compound; space group; system; theory; remark; result; experimental value
Sc2SiS; R-3m, No. 166; -; r2SCAN; -; incompressibility 86 GPa; -
PrMgSi2; I41/amd; -; r2SCAN; -; ΔE_f -0.58 eV/atom; -
SrNdCuS3; Pnma, No. 62; -; HSE06; 4f levels left out; calculated band gap 2.07 eV; band gap 1.94 eV (powder, diffuse reflectance)
Tl2BiSbTe4; P2/m; -; r²SCAN+rVV10; -; "elongation of the Wulff polyhedron 1.01; equilibrium morphology flatness 1.16; percentage of total facet area from the dominant form in the equilibrium morphology 43 %; ⟨γ⟩_Wulff 0.34 J/m^2; formation energy ΔE_f for a 5 nm crystallite -0.198 eV/atom; sphericity Ψ of the equilibrium particle shape 0.91"; -
bcc sulfur(VI) fluoride; Im-3m, No. 229; -; r²SCAN+rVV10, harmonic; -; "minimum optical phonon frequency at q = 0 (r2SCAN, imaginary given as negative) -39 1/cm; highest Γ-point phonon frequency without LO-TO splitting (r2SCAN) 871 1/cm; lowest phonon frequency at cell-doubling wave vectors from r2SCAN (negative values denote imaginary modes) -30 1/cm; phonon ω_min (r2SCAN, negative if imaginary, else 0) -39 1/cm; upper limit of the r2SCAN phonon spectrum 974 1/cm"; -
ScVO3; Ibca; -; r2SCAN; -; volume 11.1 Å3/atom; -
Ba3SrNb2O9; P63/mmc, No. 194; -; r2SCAN; -; ΔE_f -3.17 eV/atom; -
Hf3O(10-10); R-3c, No. 167; -; r2SCAN; -; vacuum work function 3.20 eV; -
ZrSe3 (zirconium triselenide); P21/m, No. 11; (001) face; r²SCAN+rVV10; -; surface energy σ 0.17 J/m^2; -
La3Pd4Al4; Immm; neutral Pd vacancy; r2SCAN; -; change in net magnetic moment per vacancy 0.00 Bohr magnetons; -
BaBiAs2; C2/m, No. 12; -; r²SCANh; -; ΔE_f -0.72 eV/atom; -
Hf2ZrN4; Cmcm, No. 63; -; r2SCAN; -; incompressibility 246 GPa; -
C15 HfMo2; -; -; r2SCAN; −3.21 eV on another face; ΔE_O* (r2SCAN) -3.47 eV; -
CaBe8Cd7Sn16P32; P-4, No. 81; -; r²SCANh; -; ΔE_f -0.23 eV/atom; -
Sr16Ge7VO32; P1; -; r²SCANh; -; volume 14.8 Å3/atom; -
Mn24Si8O32BrF15; P1, No. 1; -; r²SCAN+U; -; "max. atomic moment 4.24 Bohr magnetons; saturation magnetization 0.00 T; energy by which FM order is favored over the best competing order -23 meV per magnetic atom"; -
Sc3Fe2Si3(010); Cmcm, No. 63; -; r2SCAN; -; "ΔE_H* (r2SCAN) -0.38 eV; ΔE_N* (r2SCAN) -1.44 eV; r²SCAN adsorption energy difference ΔE_H* − ΔE_N* 1.06 eV"; -
B20 cobalt monosilicide; P213, No. 198; -; r2SCAN; -; "volumetric mass density 6.87 g/cm³; energy relative to the most stable decomposition products -104 meV/atom; E_coh per atom 5.16 eV/atom; total DOS at the Fermi energy 0.14 per eV per atom"; density 6.506 g/cm³ (FeSi type)
MgMnTi2O6(2-1-13); R3, No. 146; -; r²SCAN+U; -; E_ads(H) on an anion 0.17 eV; -
C6H8N4S(111); C2/c, No. 15; -; r²SCAN+rVV10; -; surface energy σ 0.21 J/m^2; -
Fe4Co5; I4/mmm, No. 139; -; r2SCAN; -; "⟨γ⟩_Wulff 2.763 J/m^2; equilibrium morphology flatness 1.03; elongation of the Wulff polyhedron 1; formation energy ΔE_f for a 5 nm crystallite 0.050 eV/atom"; -
Ag2GaAlTe4(101); I-4, No. 82; -; r2SCAN; -; surface energy σ 0.30 J/m^2; -
Mg(IO3)2 (magnesium iodate); P3, No. 143; scheme: MBD-FI, parts: layers; HSE06 without dispersion (on r²SCAN+rVV10's structures); -; exfoliation energy E_exf at the HSE06 level with no vdW term 35.7 meV/Å²; -
Ga2VO4; Imma, No. 74; -; r2SCAN; -; "modulus of rigidity (G) 80 GPa; modulus of elasticity 212 GPa"; -
U3Co4Ge7; I4/mmm; -; r2SCAN; -; "max. atomic moment 2.14 Bohr magnetons; saturation magnetization 0.07 T; modulus of the electron spin polarization P(E_F) 0.00 %"; -
Ir2NbAl(331); Fm-3m, No. 225; -; r2SCAN; perhaps lowered by a distortion; surface energy σ 1.43 J/m^2; -
Rb2Bi4Se7; P21/m, No. 11; -; HSE06; -; calculated band gap 1.19 eV; -
ZrMoN; P4/nmm, No. 129; -; r²SCAN, quasi-harmonic to first order; -; axial thermal expansivity (1/c)(dc/dT) at 300 K from the r2SCAN meta-GGA 4.1 10⁻⁶/K; -
Cu2HgGeTeSe3; Cm, No. 8; -; r2SCAN; -; net spin moment 0.00 μ_B/atom; -
beta-strontium carbodiimide; R-3m, No. 166; -; the study of doping limits (r²SCAN, against HSE06's band edges); -; "CBM energy minus n-type Fermi-level pinning energy -0.56 eV; p-type Fermi-level pinning energy above the valence-band maximum 1.24 eV"; -
NdNiP2; Pnma, No. 62; -; r2SCAN; -; "volumetric mass density 6.17 g/cm³; energy relative to the most stable decomposition products 73 meV/atom; total DOS at the Fermi energy 0.69 per eV per atom"; -
Rb3(SH)S; P21/c, No. 14; -; HSE06; -; calculated band gap 2.66 eV; -